Computed values

IrRh (Pmmm), -1% uniaxial strain along [001]; PBE; electronic density of states near the Fermi level (within about 0.2 eV) 1.157 states/eV per atom; E(ε) − E(0) 2.229 meV atom⁻¹; longitudinal stress in uniaxial tension (+) or compression (−) -5.106 GPa
AuMg (No. 221), lattice fixed to that of LiAu; SCAN; electronic density of states near the Fermi level (within about 0.2 eV) 0.237 states/eV per atom
Ru2CaBaO6 (No. 44); HSE06; net spin moment 0.40 Bohr magnetons per atom
Ru3MoV2Si3 (No. 38); BLYP; E_form -0.27 eV/atom
VBO3 (vanadium borate) (No. 167), lattice fixed to that of AlBO3; LDA; net spin moment 0.40 Bohr magnetons per atom [experiment: unstrained VBO3 (R-3c): net moment 0.362 μB/atom (from static magnetisation)]
AgCa2Ge (No. 123); PBE+D3; volume per atom 24.0 Å³/atom
rutile germanium dioxide; PBEsol; elastic stiffness constant C33 535.8 GPa; elastic stiffness constant C44 141.8 GPa; Poisson's ratio (Voigt–Reuss–Hill average) 0.258; longitudinal sound speed in the polycrystalline material 8.124 km/s; transverse sound velocity v_t of the polycrystalline aggregate 4.638 km/s; θ_D from elastic constants 726.4 K [experiment: C33 599.4 GPa (rutile structure, 298 K), C44 161.5 GPa (rutile structure, 298 K), Poisson's ratio 0.256 (rutile, 293 K, Hill average of single-crystal elastic constants, ultrasonic pulse), longitudinal speed of sound 8.56 km/s (rutile, 298 K), transverse speed of sound 4.85 km/s (rutile, polycrystal), Debye temperature 870 K (tetragonal)]
Cs2HgBr4 (cesium tetrabromomercurate) (No. 4); LDA; conduction-band effective mass 0.38 m_e
Ag (silver) (No. 191); PBEsol (remark: without LO-TO splitting); highest Γ-point phonon frequency 178 cm-1
Sb2AsPO10 (No. 5), uniaxial [001] strain of -2.25%, laterally clamped; PBE; hole eff. mass (directional harmonic avg.) 2.250 m_e; E(ε) − E(0) 5.321 meV atom⁻¹; longitudinal stress in uniaxial tension (+) or compression (−) -5.236 GPa
Al2CuPtNi2 (No. 115); MACE-MPA-0 (machine-learned potential); volume per atom 15.6 Å³/atom
ordered HgS0.5Se0.5 (No. 129); PBEsol; electronic density of states near the Fermi level (within about 0.2 eV) 0.510 states/eV per atom